Calculated properties

Sr$_{2}$NbRuO$_{6}$ (P4/mcc) was studied in GGA-PBEsol, where its highest spin magnetic moment among all atomic sites equals 0.466 μ_B and its ΔE vs. I4/m order equals 17.26 meV per atom.
In experiments on CsO (Immm) at ambient pressure, the volume is 26.11 Å³/atom (diffraction). CsO (Immm) (at 4 GPa) was studied in revPBE, where its average volume per atom equals 25.2 Å³/atom.
In3Ga3B2N8 (P3m1) was studied in RPBE, where its calculated minimum direct energy gap equals 0.152 eV.
Within RPBE, InGaAsBi (Pmm2) is found to have an average volume per atom of 33.2 Å³/atom.